First-principles data

Q: What does PET-MAD-S 1.6 (machine-learned potential) give for rhombohedral Tl$_6$Si$_5$ in R-3c, No. 167?
A: The formation enthalpy is 0.54 eV per atom.

Q: What does PET-OMAD-S (machine-learned potential) give for tetragonal NbCu$_2$Ag in P4/mmm, No. 123?
A: The K$_0$ is 140 GPa.

Task: estimate the PET-OMAD-S (machine-learned potential) result for SnSi5 in Cmc21 (remark: without LO-TO splitting).
Answer: highest optical phonon frequency at Γ 492 cm^-1

Q: What does DFT-r2SCAN give for In4GaAsBi4 in Imm2?
A: The crystal density is 6.816 g/cm³, the average nearest-neighbor distance ⟨d$_{NN}$⟩ is 2.805 angstrom, the unit cell dimension a is 4.625 angstrom, the b lattice parameter is 4.628 angstrom, the cell parameter along the c axis is 32.78 angstrom and the average Bi-site bond length (4 nearest neighbors) is 2.867 angstrom.

Q: What does DFT-PBEsol give for orthorhombic Ca$_3$SiO in Imma, No. 74?
A: The volume is 20.3 Å³/atom.
Experiment gives Ca3SiO (Pnma) a volume of 20.98 Å³/atom (diffraction).

Task: estimate the AM05 result for tetragonal TaWRu$_6$ in P4/mmm, No. 123.
Answer: calculated band gap E$_g$ 0.00 eV

Q: What does DFT-PBEsol give for chalcopyrite ZnSiP2 in I-42d (remark: doubtful)?
A: The total (electronic + ionic) dielectric constant is 12.5.
In experiments on it, the static permittivity is 11.2.

Q: What does rigid-ion Morse (force field) give for cubic CaSc$_2$O$_4$ (calcium scandate) in Fd-3m, No. 227?
A: The volume is 13.5 Å³/atom.
In experiments on CaSc2O4 (Pnma), the volume is 12.20 Å³/atom (diffraction).

Task: estimate the vdW-DF2 result for tetragonal Rh$_2$ZnAl in P4/mmm, No. 123 (remark: without LO-TO splitting).
Answer: highest optical phonon frequency at Γ 300 cm^-1

Task: estimate the DFT-HSE06 result for Sc2CrS4 in C2/m.
Answer: formation enthalpy -1.82 eV per atom

Q: What does DFT-PBEsol give for trigonal NaLi$_2$LaBi$_2$ in P-3m1, No. 164?
A: The K$_0$ is 37 GPa.

Task: estimate the PET-OMat-S (machine-learned potential) result for Heusler MnRh$_2$Al.
Answer: min. optical phonon freq. at Γ (imag. as negative) 183.8 cm^-1